Simulation summary

Calculations on a C_B center in orthorhombic CoFeB (Ima2) (12.5% C-doped) with GGA-PBEsol yield a near-Fermi-level density of states (DOS, window half-width ≈ 0.4 eV) of 0.833 states/eV per atom, a spin polarization ratio near the Fermi energy of -32.08 %, a total spin moment ms of the cell of 23.15 Bohr magnetons and a largest on-site spin moment of 1.907 Bohr magnetons.
Calculations on a neutral Hf vacancy in MgHfO3 (R3c) (40-atom cell, from the pure elements) with revTPSS (remark: doubtful: it includes the strain energy of another functional's geometry) yield an E_form of 16.60 eV.
Calculations on AlIn3Sb4 (P-43m) with PET-OMAD-S+D3(BJ) (machine-learned potential) yield a Hill-averaged shear modulus GH of 21.90 GPa, a Young's modulus E in the Hill approximation of 57.37 GPa, a mixing enthalpy with respect to F-43m InSb and F-43m AlSb of 4.533 meV/atom, a ν (Hill average) of 0.310, an empirical Vickers hardness estimate of 3.306 GPa and a longitudinal sound velocity vl (polycrystalline) of 3.776 km/s.
Calculations on a neutral V_Cs center in trigonal HfCs2F6 (P-3) (27-atom supercell, referenced to the pure elements) with GGA-PBEsol yield an E_form of 7.15 eV.
Calculations on a Sb_Sn center (next to 3 Ge and 1 Si) in trigonal Sn2SiGe3 (P3m1) (1 of 8 replaced) with GGA-PBEsol yield a near-Fermi-level density of states (DOS, window half-width ≈ 0.4 eV) of 0.199 states/eV per atom.
With BLYP, we obtain for a S_N center in trigonal Mo3CrC2N2 (P-3m1) (1 of 8 replaced) (remark: doubtful: it includes the strain energy of another functional's geometry) a substitution energy of 1.75 eV.
With LDA, we obtain for a (100) slab of orthorhombic ZnHgCdTe3 (Imm2) (6.7-Å-thick slab) (remark: doubtful: it includes the strain energy of another functional's geometry) a surface energy per unit area of 0.34 J/m².
With GGA-PBEsol, we obtain for a (11-20) slab of hcp Y (7.2-Å-thick slab) a surface energy per unit area of 1.09 J/m².
With LDA, we obtain for a N_O center (5-fold site) in tetragonal Ti4O5 (I4/m) (1 of 20 replaced) a near-Fermi-level density of states (DOS, window half-width ≈ 0.4 eV) of 0.412 states/eV per atom.
Calculations on the (001) surface of Mo4GaS8 (F-43m) (4.8 Å film) with LDA (remark: doubtful: it includes the strain energy of another functional's geometry) yield a surface energy per unit area of 0.78 J/m².
With GGA-PBEsol, we obtain for a (001) slab of rocksalt HfN (Fm-3m) (9.1-Å-thick slab) a near-Fermi-level density of states (DOS, window half-width ≈ 0.2 eV) of 0.433 states/eV per atom.
With GGA-PBE, we obtain for cubic ordered InAs0.25P0.75 (P-43m) a mean atomic volume of 27.4 Å³ per atom.
With GGA-PBE, we obtain for a neutral N_i center in θ-CuAl2 (supercell of 24 atoms) a largest displacement magnitude among host-lattice atoms of 0.140 Å.
With PW91, we obtain for rock-salt PbSe (Fm-3m) a mean atomic volume of 29.8 Å³ per atom. In the lab, PbSe (Fm-3m) shows a volume of 28.71 Å³/atom (diffraction).
Calculations on a two-dimensional structure of tetragonal ordered AgBr0.25Cl0.25I0.5 (I4mm) (1L nanosheet) with PBE0@PBE yield a calculated minimum direct band gap of 3.770 eV.
Calculations on a neutral V_In center in monoclinic InAlHgS2Se2 (C2) (supercell of 35 atoms) with HSE06@PBE yield a calculated energy separation between the highest filled and lowest empty states of 1.355 eV, a total spin moment ms of the cell of 1 Bohr magnetons and a largest on-site spin moment of 0.241 Bohr magnetons.